- AlO<sub>6</sub>ScZn<sub>3</sub> (R3m), at a pressure of 1.5 GPa: hybrid DFT (HSE06) calculated minimum direct energy gap 3.900 eV
- C<sub>14</sub>H<sub>12</sub>O<sub>8</sub>S<sub>4</sub> (P-1), ε<sub>biax</sub> = -1% in the (001) plane: HSE06+D3 calculated minimum direct energy gap 1.677 eV
- C<sub>2</sub>N<sub>4</sub>O<sub>4</sub>Te<sub>3</sub> (C2/c): r2SCAN+D3(BJ) calculated minimum direct energy gap 0.748 eV
- keatite (O<sub>2</sub>Si) (P4<sub>3</sub>2<sub>1</sub>2), sheared by +1.2% between the [001] and [110] axes: hybrid DFT (HSE06) calculated minimum direct energy gap 7.495 eV; vs observed: unstrained O2Si (P42/mnm): optical gap = 8.75 eV (single crystal, 290 K, optical absorption threshold)
- Al<sub>2</sub>NP (R3m), at a pressure of 8 GPa: hybrid DFT (HSE06) calculated minimum direct energy gap 0.333 eV
- Cs<sub>2</sub>Na<sub>2</sub>NiPdSe<sub>4</sub> (Pmm2): MGGAC calculated minimum direct energy gap 1.294 eV
- Ba<sub>2</sub>CdS<sub>3</sub> (Pnma): hybrid DFT (HSE06) calculated minimum direct energy gap 3.055 eV, directionally averaged hole effective mass (harmonic mean) 0.748 m0
- Cd<sub>2</sub>Hg<sub>2</sub>SSe<sub>3</sub> (P3m1): hybrid DFT (HSE06) calculated minimum direct energy gap 0.661 eV
- Bi2InS4I (C2/m): hybrid DFT (HSE06) calculated minimum direct energy gap 2.121 eV, directionally averaged hole effective mass (harmonic mean) 0.756 m0
- brownmillerite Al<sub>2</sub>Ca<sub>2</sub>O<sub>5</sub>, at a pressure of 8 GPa: PBEsol0 calculated minimum direct energy gap 6.162 eV
- BaBrO<sub>6</sub>Rh (P312): DFT (r2SCAN) calculated minimum direct energy gap 1.019 eV
- K4CdCl6 (R-3c), +3% biaxial strain in the (0001) plane: evGW0@r2SCAN calculated minimum direct energy gap 7.315 eV